First-principles data

ZrTiIr [Imma] by PET-MAD-S 1.6 (machine-learned potential) -> volume 17.8 Å³ per atom
cubic LaZn₅ [F4̄3m, #216] by r²SCAN+SOC -> volume 18.4 Å³ per atom [measured: LaZn5 (P6/mmm): volume = 18.36 Å³/atom (296 K, diffraction)]